First-principles data

| compound | space group | case | method | theoretical min. direct gap [eV] | measured |
|---|---|---|---|---|---|
| ordered Sn<sub>1.5</sub>Ge<sub>1.5</sub>N<sub>4</sub> | Pm, #6 | - | mBJ | 1.926 | - |
| PbZrN<sub>2</sub> | P4/nmm, #129 | - | DFT-PBEsol | 0.610 | - |
| hexagonal molybdenum ditelluride | - | +1% [11-20] uniaxial strain | HSE06@PBE | 1.370 | unstrained MoTe2 (P63/mmc): smallest direct gap 1.03 eV (room-temperature photoluminescence) |
| KHfAsCl2 | P-6m2 | - | r2SCANh | 1.634 | - |
| Pb<sub>3</sub>Se<sub>2</sub>Te | C2/m, #12 | - | RPBE | 0.371 | - |
| ordered Sc<sub>0.5</sub>In<sub>0.5</sub>N | P3m1, #156 | (0001) biaxial strain, ε = -3% | GW (G₀W₀@PBE) | 2.181 | - |
| SnHfSiO<sub>6</sub> | P2, #3 | -1.5% [010] uniaxial strain | HSE06@PBE | 5.385 | - |
| alpha-cristobalite SiO2 | P41212 | - | DFT-PBEsol | 5.517 | SiO2 (P42/mnm): optical gap 8.75 eV (single crystal, 290 K, optical absorption threshold) |
| sodium indate | R-3m, #166 | - | HSE06@PBE | 2.271 | NaInO2 (rhombohedral delafossite, R-3m): band gap 3.9 eV (powder, diffuse reflectance spectroscopy) |
| half-Heusler ZrPdSn | - | - | revPBE | 1.027 | - |
| KLaTi2O6 | Pmm2 | on the lattice of KLaHf2O6 | DFT-PBE | 2.442 | - |
| magnesium tantalate | P4<sub>2</sub>/mnm, #136 | - | HSE06@PBE | 4.831 | optical gap 4.28 eV (at an unstated temperature, from the absorption edge in transmission, on a single crystal) |
| ordered Ba<sub>0.5</sub>Ca<sub>0.5</sub>TiO<sub>3</sub> | Fm-3m, #225 | using the BaSrTi<sub>2</sub>O<sub>6</sub> cell parameters | DFT-PBEsol | 1.727 | - |
| ordered W<sub>0.5</sub>Mo<sub>0.5</sub>STe | P3m1, #156 | (0001) biaxial strain, ε = +3% | HSE06@PBE | 1.645 | - |
| Si<sub>2</sub>GeO<sub>6</sub> | C2, #5 | - | GW (G₀W₀@PBE) | 8.165 | - |
| ZB indium phosphide | - | - | PBE0 | 2.003 | band gap 1.3 eV (sphalerite) |